compound & symmetry & system & experiment & method & result \\
\hline
zinc-blende TeZn & - & (110) surface plane, slab: large & - & the study of adsorption in HSE06+D4 (starting from r²SCAN+rVV10's structures) & ΔE$_{ads}$(CO) at the HSE06-D4 level -0.35 eV \\
Fe$_6$Re$_5$W$_2$ & R-3m & - & - & r2SCAN & total magnetic moment per atom 0.00 μ_B/atom \\
Ag$_2$I$_6$Th & C2/m & - & - & r²SCAN+rVV10 & formation energy -0.89 eV per atom \\
AsInO$_4$ & Cmcm & (112) surface plane & - & r2SCAN & ionization potential 8.01 eV \\
Li2Co2Ga3 & I4/mmm & - & - & r²SCAN+rVV10, with faces that a learned potential relaxed and DFT didn't & formation energy of a 5 nm nanoparticle from MLIP-relaxed slabs (no DFT relaxation) -0.097 eV per atom \\
Hf$_3$N$_2$O$_3$ & Cmc2$_1$ & - & - & r2SCAN & volume 13.9 Å^3/atom \\
B$_8$CdO$_{14}$Sr & Pm & - & - & the study of doping limits (r²SCAN, against HSE06's band edges) & p-type Fermi level limit above E$_v$ 1.19 eV; n-type doping limit (E$_{CBM}$ − E$_F$) 0.81 eV \\
K3SbSe3 & P213 & - & - & r²SCAN+rVV10 & total magnetic moment per atom 0.00 μ_B/atom \\
CGaHf$_2$ & P6$_3$/mmc & - & - & PBEsol & mass density 11.44 g/cm^3; decomposition energy (negative if stable) 6 meV/atom; N(E$_F$) 0.27 per eV per atom \\
RhBi6 & R-3m & - & - & r²SCAN+rVV10 & elastic shear modulus 15 GPa; E-modulus 39 GPa \\
O$_7$Ta$_2$Ti & C2/c & - & - & r2SCAN & formation energy -3.14 eV per atom \\
Ba$_7$BiCu$_4$Ir$_4$O$_{24}$ & P-1 & - & - & r²SCAN+U & total magnetic moment per atom 0.00 μ_B/atom \\
Al$_9$Rh$_3$Sc$_2$ & C2/c & elements: metals & - & r2SCAN & lowest antisite pair formation energy 2.01 eV \\
TaNb4S4 & I4/m & (130) surface & - & PBEsol & work function 3.81 eV \\
CoNbO$_4$ & C2/m & - & - & r2SCAN & total magnetic moment per atom 0.00 μ_B/atom \\
H$_4$MnO$_5$P$_2$ & Cc & - & - & r²SCAN+U+rVV10 & total magnetic moment per atom 0.00 μ_B/atom \\
Be$_{17}$Mg$_2$ & R-3m & (10-11) surface plane & - & RPBE & ΔE_H (RPBE) -0.57 eV \\
SmScO3 & Pnma & - & volume 12.70 Å³/atom (diffraction) & r2SCAN & volume 12.7 Å^3/atom \\
AlLuO$_3$ & Ia-3 & - & - & r2SCAN & elastic shear modulus 94 GPa; E-modulus 241 GPa \\
Ni$_4$Pt$_5$ & I4/mmm & - & - & r2SCAN & volume 13.4 Å^3/atom \\
AsAuNa$_2$ & Cmcm & - & - & r²SCANh & formation energy -0.60 eV per atom \\
Ga$_4$In$_6$O$_{16}$RbTl & P2/m & - & - & r2SCAN & elastic shear modulus 65 GPa; E-modulus 171 GPa \\
rhombohedral CuLaO$_3$ & - & (11-20) surface plane & - & r²SCAN+U & surface energy 1.24 J/m2 \\
TaWC2 & P63/mmc & - & - & r2SCAN & mass density 15.11 g/cm^3; decomposition energy (negative if stable) 193 meV/atom; cohesive energy (E$_{coh}$) 8.03 eV per atom; N(E$_F$) 0.44 per eV per atom \\